Crystal, Symmetry, System, Method, Remark, Result, lab value
AlPdRh2, P4/mmm, at the lattice parameters of Rh2CuAl, PBEsol+DMFT, -, computed band gap 0.00 eV, -
gamma-Ge3N4, Fd-3m, -, PET-OMAD-S (machine-learned potential), without LO-TO splitting, highest optical phonon frequency at Γ 819 cm⁻¹, "highest zone-centre phonon 854 cm⁻¹ (polycrystal, Raman)"
RbTaF6 (rubidium hexafluorotantalate), Fm-3m, -, DFT-PBEsol, -, total (electronic + ionic) dielectric constant 3.6, -
Mg2CoZn2In, C2/m, -, DFT-HSE06, -, "near-Fermi-level density of states (DOS, window half-width ≈ 0.2 eV) 0.323 states/eV per atom", -
Co2VNbTi8, I4/mmm, +1% (001) biaxial strain, DFT-PBEsol, -, a 4.353 Å; unit-cell edge length c 18.99 Å; density 5.951 g/cm3; mean distance to the closest neighbouring atom 2.639 Å; minimum first-shell distance around Co 2.580 Å; maximum distance from Co to its first-shell neighbors 2.602 Å, -
Ca3GeO, Imma, "(001)-plane biaxial strain: +2.25%, cell clamped out of plane", DFT-HSE06, -, computed band gap 0.63 eV, "unstrained Ca3GeO (Imma): band gap 0.8 eV (powder, diffuse reflectance)"
GaAlO2, R-3m, "+2.4% uniaxial strain along [1-100], other dimensions held", DFT-PBEsol, -, lowest Γ-point phonon frequency excluding acoustic modes (imaginary reported as negative) 103.7 cm⁻¹, -
Mn2OSe, I-42d, -, DFT-PBEsol, not the ground state, volume 17.6 Å3/atom, -
L12 AgPt3, -, -, SG4, -, "near-Fermi-level density of states (DOS, window half-width ≈ 0.2 eV) 0.868 states/eV per atom", -
MnRh2Sn, I4/mmm, -, MS0, -, volume 15.0 Å3/atom, MnRh2Sn (Fm-3m): volume 15.20 Å³/atom (diffraction)
Al2PbSi2O8, P-3, -, MACE-MPA-0 (machine-learned potential), -, arithmetic mean of the Voigt and Reuss shear moduli 37.21 GPa; Hill Young's modulus E_H 97.58 GPa; second-order elastic constant C11 160.5 GPa; second-order elastic constant C12 67.66 GPa; second-order elastic constant C13 50.13 GPa; second-order elastic constant C33 127.5 GPa, -
Mg2Au3Sb, P-3m1, -, vdW-DF-cx, -, volume 19.1 Å3/atom, -
Ti5Al, Cmmm, -, TM, -, "near-Fermi-level density of states (DOS, window half-width ≈ 0.2 eV) 1.243 states/eV per atom", -
ZnLiPdCa, R3m, -, DFT-PBEsol, -, volume 19.8 Å3/atom, -
Mo2VHf2, R-3m, uniaxial strain ε = +1.2% along [11-20], AM05, -, "near-Fermi-level density of states (DOS, window half-width ≈ 0.2 eV) 1.112 states/eV per atom", -
HfTaGa, Ima2, -, DFT (LDA), -, computed band gap 0.00 eV, -
RaNa4P2, R-3m, "-3% strain along the [1-100] axis, no transverse cell relaxation", DFT-PBEsol, -, strain energy 5.185 meV atom⁻¹; uniaxial normal stress (compression negative) -2.203 GPa, -
TaIr2Ni, P4/mmm, -, HSE12s, -, volume 13.8 Å3/atom, -
SrLi4Sb2, R-3m, -, PET-OMat-S (machine-learned potential), -, arithmetic mean of the Voigt and Reuss shear moduli 23.97 GPa; Hill Young's modulus E_H 56.69 GPa; second-order elastic constant C11 74.36 GPa; second-order elastic constant C12 14.01 GPa; second-order elastic constant C13 8.25 GPa; second-order elastic constant C33 60.18 GPa, -
SnCu3, P63/mmc, +1.5% (11-20) biaxial strain, DFT (LDA), -, strain energy 2.628 meV atom⁻¹; mean in-plane normal stress in the tension-positive convention 2.106 GPa, -
TaNb5Si4, P4/m, -, DFT-r2SCAN, -, "near-Fermi-level density of states (DOS, window half-width ≈ 0.4 eV) 0.521 states/eV per atom; largest normal-mode wavenumber at the simulation cell's Brillouin-zone center 473.5 cm⁻¹; excess enthalpy over a mechanical mixture of P4/mbm Nb3Si2 and P4/mbm Ta3Si2 -11.55 meV atom⁻¹", -
GaCd2LiS4, I-42m, +1.5% (001) biaxial strain, DFT-HSE06, -, computed band gap 3.07 eV, -
Al6As5Sb, P-4m2, -, DFT-r2SCAN, -, lowest Γ-point phonon frequency excluding acoustic modes (imaginary reported as negative) 58.90 cm⁻¹; isotropic average of the lattice thermal conductivity tensor at 300 K 48.88 W/(m K); κ_L perpendicular to c at 300 K 57.52 W/(m K); lattice thermal conductivity κ_L along c at 300 K 31.62 W/(m K); direction-averaged lattice contribution to the thermal conductivity at 300 K with every element isotopically pure 49.38 W/(m K), -
Cd3HgSe2Te2, Cmm2, -, TASK, -, m_e* 0.10 m_0, -